K<sub>6</sub>Na<sub>6</sub>BiSb<sub>3</sub> (Cm) by DFT-PBEsol → ΔE<sub>f</sub> -0.41 eV/atom
germanium disulfide (P3<sub>1</sub>21) by r2SCAN-L (remark: doubtful: it includes the strain energy of another functional's geometry) → ΔE<sub>f</sub> -0.31 eV/atom [experimental value: GeS2 (P21/c): formation enthalpy -125 kJ/mol, or -0.431 eV per atom (at 298 K, by fluorine bomb calorimetry)]
MnZn2InN (P4/mmm) by hybrid DFT (HSE06) (remark: doubtful: it includes the strain energy of another functional's geometry) → ΔE<sub>f</sub> 0.21 eV/atom
HfVPtS<sub>6</sub> (Cm) by hybrid DFT (HSE06) (remark: doubtful: it includes the strain energy of another functional's geometry) → ΔE<sub>f</sub> -1.00 eV/atom
Ir<sub>2</sub>Pt<sub>7</sub> (P-31m) by MACE-MPA-0 (machine-learned potential) → ΔE<sub>f</sub> 0.04 eV/atom
Mn<sub>3</sub>TeO<sub>8</sub> (P2) by DFT (r2SCAN) → ΔE<sub>f</sub> -1.76 eV/atom
Bi<sub>2</sub>STeH<sub>2</sub> (P-3m1) by SevenNet-l3i5 (machine-learned potential) → ΔE<sub>f</sub> 0.12 eV/atom
Ti<sub>2</sub>MoSiGe<sub>5</sub> (C2) by SCAN+rVV10 (remark: doubtful: it includes the strain energy of another functional's geometry) → ΔE<sub>f</sub> -0.42 eV/atom
ordered GaSb<sub>0.5</sub>As<sub>0.5</sub> (P-6m2) by BEEF-vdW → ΔE<sub>f</sub> 0.05 eV/atom
Zr<sub>2</sub>NiRu (Pmc2<sub>1</sub>) by hybrid DFT (HSE06) → ΔE<sub>f</sub> -0.54 eV/atom
Cs3RbK2BiAs (P3m1, no. 156) by DFT (r2SCAN) → ΔE<sub>f</sub> -0.46 eV/atom
Ta<sub>4</sub>RhNi (I422) by hybrid DFT (HSE06) → ΔE<sub>f</sub> -0.34 eV/atom
CoInAl<sub>2</sub> (Cmcm) by MACE-MPA-0 (machine-learned potential) (remark: doubtful: it relaxed to a cell whose proportions differ from the given one's by over 8%) → ΔE<sub>f</sub> -0.20 eV/atom
RbPbBi (P63mc) by DFT-PBEsol → ΔE<sub>f</sub> -0.23 eV/atom
SnCdSSe (P2/m) by MS-B86bl → ΔE<sub>f</sub> -0.34 eV/atom
CaPdSi (P2<sub>1</sub>/c) by DFT-PBEsol → ΔE<sub>f</sub> -0.82 eV/atom
Ti3V2C3N2 (I4/mmm) by hybrid DFT (HSE06) → ΔE<sub>f</sub> -1.17 eV/atom
SrZn<sub>7</sub>O<sub>8</sub> (P3m1) by MS0 (remark: doubtful: it includes the strain energy of another functional's geometry) → ΔE<sub>f</sub> -1.62 eV/atom
Cd5Cu (Cmmm) by PET-OMAD-S (machine-learned potential) → ΔE<sub>f</sub> 0.04 eV/atom
Ti<sub>6</sub>Cd<sub>2</sub>C (Fm-3m) by BEEF-vdW (remark: doubtful: it includes the strain energy of another functional's geometry) → ΔE<sub>f</sub> -0.16 eV/atom
PdCu<sub>4</sub> (Immm) by BEEF-vdW → ΔE<sub>f</sub> -0.06 eV/atom
Ca<sub>2</sub>CdPBi (Cmc2<sub>1</sub>) by MACE-MPA-0+D3(BJ) (machine-learned potential) → ΔE<sub>f</sub> -0.80 eV/atom
Hg<sub>2</sub>Cd<sub>2</sub>S<sub>3</sub>Te (P4mm) by DFT-PBEsol → ΔE<sub>f</sub> -0.25 eV/atom
Mg<sub>4</sub>Zn<sub>4</sub>Se<sub>7</sub>Te (P3m1) by AM05 (remark: doubtful: it includes the strain energy of another functional's geometry) → ΔE<sub>f</sub> -0.85 eV/atom
TaNi<sub>2</sub>B<sub>4</sub> (Immm) by SevenNet-0 (machine-learned potential) → ΔE<sub>f</sub> -0.48 eV/atom
RbUO<sub>3</sub>Cl (P2<sub>1</sub>/m) by DFT-PBEsol → ΔE<sub>f</sub> -2.74 eV/atom
Mg<sub>3</sub>Al<sub>2</sub>Se<sub>6</sub> (R3) by DFT (r2SCAN) → ΔE<sub>f</sub> -1.24 eV/atom
CaZnAsI (R-3m) by rev-vdW-DF2 → ΔE<sub>f</sub> -1.13 eV/atom
TaRu<sub>3</sub>O<sub>8</sub> (R-3) by DFT-PBEsol → ΔE<sub>f</sub> -1.45 eV/atom
MnAu3Al (P21/m) by DFT (r2SCAN) → ΔE<sub>f</sub> -0.34 eV/atom
La<sub>5</sub>Zn<sub>2</sub>Sn (I4/mcm) by SCAN+rVV10 (remark: doubtful: it includes the strain energy of another functional's geometry) → ΔE<sub>f</sub> -0.46 eV/atom
MnNi<sub>2</sub>Mg<sub>3</sub> (P4/mmm) by DFT (r2SCAN) (remark: not the ground state) → ΔE<sub>f</sub> -0.01 eV/atom